| formula | symmetry | case | theory | calculated band gap [eV] | experimental value |
|---|---|---|---|---|---|
| Hf2 Rh1 V3 | R3̄m | +0.5% biaxial strain in the (0001) plane | HSE06 | 0.00 | - |
| Be1 Hg3 Se1 Te3 | Amm2 | - | HSE12s | 0.63 | - |
| Co1 Fe1 Mn5 Pt1 | Pmm2 | on the lattice of FeCoPtNi5 | PBEsol+DMFT | 0.00 | - |
| ordered Sc₂In₀.₅Al₀.₂₅Ga₀.₂₅ | Imm2 | +4.5% biaxial strain in the (100) plane | HSE06 | 0.00 | - |
| Cr1 N2 | P6̄m2 | - | ωB97X | 3.92 | - |
| S8 Sn1 W2 | P3̄m1 | - | LDA | 0.00 | - |
| Br | I4/mmm | - | MVS | 0.00 | - |
| CdGa2O4 | P-42m | - | PBEsol | 1.42 | CdGa2O4 (Fd-3m): band gap 3.5 eV (powder, diffuse reflectance) |